First-principles data

Crystal; Space group; System; Method; Calculated bandgap energy [eV]; lab value
MgLiP; P-62m; (10-10) surface, 5.7 Å film; HSE06@PBE; 1.04; bulk MgLiP (F-43m): band gap = 2.43 eV (optical)
CdPbSSe; R3m; (11-20)-oriented surface, 6.1 Å thick layer; DFT (PBE); 2.04; -
GeSb2Se2Te2; R3m; two-dimensional (2D) nanosheet, 1-layer; rev-vdW-DF2; 0.36; -
Zn3GeO4; R3m; (11-20)-oriented surface, 8.5 Å thick layer; HSE06 hybrid DFT; 2.00; -